alpha-AlLiO2, under 3 GPa by r2SCAN+D3(BJ) -> atomic volume 7.8 Å^3/atom [expt.: AlLiO2 (P41212) at ambient pressure: volume 10.52 Å³/atom (diffraction)]
Ga2In4PAs5 in C2, (001) in-plane biaxial strain of +0.75% by PBEsol -> distance from As to its farthest first-shell neighbor 2.629 Å, (001) out-of-plane strain -0.809 %
AlBN2 in Cm, (001) in-plane biaxial strain of +0.5% by PW91 -> atomic volume 9.0 Å^3/atom
Ni6PtFe in Cmcm by WC -> net magnetization 0.85 Bohr magnetons per atom
Al2BiLaO6 in R3 by PBEsol (remark: doubtful: it includes the strain energy of another functional's geometry) -> formation energy per atom -2.82 eV per atom
NbV2TiO8 in Cmm2, uniaxially strained by -3% along [001], zero transverse strain by PBEsol -> net magnetization 0.25 Bohr magnetons per atom
Pb3Sn3Si2 in P3m1 by PET-OMAD-S (machine-learned potential) -> formation energy per atom 0.28 eV per atom
WC in Cmcm, -2.4% uniaxial strain along [100] by PBEsol -> density of states N(E) averaged over approximately EF ± 0.2 eV 0.422 states/eV per atom, mean Fermi speed 7.266 10⁵ m/s, energy difference ΔE with respect to the unstrained lattice 10.78 meV/atom, uniaxial tensile stress (negative in compression) -12.41 GPa
CsCNS in Pnma by HSE06@PBE -> theoretical smallest valence-to-conduction band gap at the same k-point 5.400 eV
LaScO3 in P3m1, at 3 GPa by r²SCAN -> unit-cell parameter a 3.680 Å, unit cell dimension c 5.783 Å, crystal density 5.677 g cm⁻³, mean NN distance 2.188 Å, distance from lanthanum to the closest atom in its first coordination shell 2.332 Å, distance from La to its farthest first-shell neighbor 2.721 Å [expt.: LaScO3 (perovskite, Pnma) at ambient pressure: density 5.786 g/cm³ (from unit-cell volume)]
Ba2Si in Fm-3m, +0.75% biaxial strain in the (001) plane by PBE -> energy difference ΔE with respect to the unstrained lattice 0.785 meV/atom, mean in-plane normal stress in the tension-positive convention 0.387 GPa
spinel Mg2GeO4 by PBEsol (remark: without LO-TO splitting) -> highest phonon wavenumber at q = 0 (without LO–TO splitting) 744 cm^-1 [expt.: highest zone-centre phonon 777 cm⁻¹ (powder, Raman)]
AlGa2In3AsN5 in P3m1, under 8 GPa by PBEsol -> unit-cell parameter a 3.379 Å, unit cell dimension c 34.38 Å, crystal density 6.409 g cm⁻³, mean NN distance 2.016 Å, distance from aluminum to the closest atom in its first coordination shell 1.815 Å, distance from Al to its farthest first-shell neighbor 2.010 Å
SnZrSrBaO6 in Pmmm by PBEsol (remark: doubtful) -> directional harmonic mean hole mass ⟨1/mh*⟩⁻¹ 1.129 m0
AgGaSeS in I212121, -2% biaxial strain in the (001) plane by r²SCAN -> atomic volume 22.8 Å^3/atom
Hf2Zr3Se10 in I4/mmm by PBEsol (remark: doubtful) -> density of states N(E) averaged over approximately EF ± 0.4 eV 0.423 states/eV per atom
GaAl2 in C2/c, at 4 GPa by RPBE -> density of states N(E) averaged over approximately EF ± 0.2 eV 0.371 states/eV per atom
2H-WTe2 in P63/mmc by r2SCAN+rVV10 -> atomic volume 25.7 Å^3/atom
Hf2AlKO6 in P4/mmm by r²SCAN -> crystal density 6.593 g cm⁻³, mean NN distance 2.151 Å, unit-cell parameter a 4.035 Å, unit cell dimension c 8.031 Å, average nearest-neighbor distance at the 20-coordinate K site 3.241 Å
Ta5NbN6 in Cm, -0.5% biaxial strain in the (010) plane by PET-OMat-S (machine-learned potential) -> atomic volume 11.5 Å^3/atom
ordered AlP0.75As0.25 in R3m, uniaxially strained by +1% along [11-20] by PBEsol -> theoretical band gap 1.08 eV
CoNiBe2 in Fm-3m by MACE-MPA-0 (machine-learned potential) -> lowest Γ-point phonon frequency excluding acoustic modes (imaginary reported as negative) 226.4 cm^-1
Zn5Mg2O7 in R3m, under 8 GPa by r²SCAN -> atomic volume 11.3 Å^3/atom
Ti4CN3 in C2/m, uniaxially strained by +1.6% along [100] by GFN1-xTB (tight binding) -> atomic volume 9.4 Å^3/atom